Simulation summary

At the SCAN level, TiNbPt3Al3 (Pmm2) shows a density of states N(E) averaged over approximately EF ± 0.2 eV of 0.574 states/eV per atom.

According to PBEsol+DMFT, Ni₄Co₃PdGe₄ (P3m1) has a maximum long-time d-shell magnetic moment in the paramagnetic phase of 0.316 μB, a largest equal-time local magnetic moment of any d shell of 1.440 μB and a quasiparticle mass enhancement 1/Z of 1.495.

According to DFT-PBEsol, Sc₂SiSe (R3̄m) has a ΔEf of -1.22 eV atom⁻¹.

According to DFT-PBEsol, Bi₂InAu₂ (P2₁/m) (biaxial ε∥ = +1.6%, (100) plane) has a cell parameter a of 5.686 Å, a unit-cell parameter b of 4.588 Å, a c-axis lattice parameter of 9.961 Å, a mass per unit volume of 11.85 g/cc, an average nearest-neighbor distance ⟨dNN⟩ of 2.837 Å and a minimum first-shell coordination distance d_min of Au of 2.789 Å.

According to SCAN+rVV10, HfMgN₂ (P3m1) has a ΔEf of -1.68 eV atom⁻¹.

According to MS2, HfRu₂Ge₂ (I4/mmm) (remark: doubtful: it includes the strain energy of another functional's geometry) has a ΔEf of -0.41 eV atom⁻¹.

According to DFT (LDA), HI3 (P21/m) has a ΔEf of -0.32 eV atom⁻¹.

At the rVV10 level, C₁₂H₈AgN₅O₃ (C2) (at p = 1.5 GPa) shows a V/N of 10.0 Å3/atom. In the lab, C12H8AgN5O3 (C2) at ambient pressure shows a volume of 11.46 Å³/atom (293 K, diffraction).